Compound, Space group, Case, Functional, Calculated bandgap [eV], expt.
Lu3 O7 Sb1, #63, -, DD-r2SCANH with spin-orbit coupling, 5.77, -
lanthanum platinum telluride (La4Pt3Te), #63, -, HSE06, 0.00, -
F2 La2 O1 Se1, #166, -, HSE06, 3.76, -
B4 Ba4 Ca1 Mn1 O28 Si8, #42, -, PBE0, 6.04, -
Ag2GeTeS2, Cc, -, an optimally tuned hybrid with spin-orbit coupling, 1.37, -
barium cerium iodide (BaCeI6), #163, -, r2SCAN+rVV10, 0.97, -
CdHfCl6, P-31c, -, HSE06, 5.06, -
nickel zirconium tin oxide (NiZr12Sn3O32), #1, -, PBE0, 3.52, -
Cl4 Pd4 Te3, #2, -, HSE06+D3, 1.36, -
lanthanum copper selenide (LaCu3Se3), #162, -, HSE06, 1.84, -
X2 phase yttrium oxyorthosilicate, -, start: r²SCAN, GW (G0W0 from r2SCAN), 7.31, optical gap = 6.69 eV (8 K)
Ca1 O6 Pd1 Te1, #163, -, HSE06 with spin-orbit coupling, 3.59, -
lithium thallium niobium oxide (Li3TlNb8O22), #1, -, r2SCANh, 3.19, -
palladium gold bismuth antimonide (Pd3AuBi6Sb2), #148, -, r2SCAN+rVV10, 0.00, -
zirconium lead carbide (Zr5Pb2C3), #166, -, r²SCAN, 0.00, -
Al1 Ga1 P2 S8, #16, -, r2SCAN+rVV10, 2.89, -
Sr3Al2O6 (tristrontium aluminate), #139, -, HSE06, 3.65, Sr3Al2O6 (Pa-3): band gap = 6.3 eV
Ti3AlO, Cmcm, -, r²SCAN, 0.00, -
pyrochlore lanthanum stannate, -, -, r²SCAN, 3.51, band gap = 4.3 eV (pyrochlore)
zinc nickel tungsten nitride (Zn18NiW17N36), #156, -, HSE06, 0.74, -
barium scandium oxide (Ba2Sc2O5), #55, start: r²SCAN, GW (G0W0 from r2SCAN), 4.59, -
C8 P1 Si3 V20, #89, spin polarization neglected, r²SCAN, 0.00, -
Ca3YNi8 intermetallic, #160, -, r²SCAN, 0.00, -
Li2BeSiO4 (lithium beryllium silicate), #82, -, HSE06, 8.20, -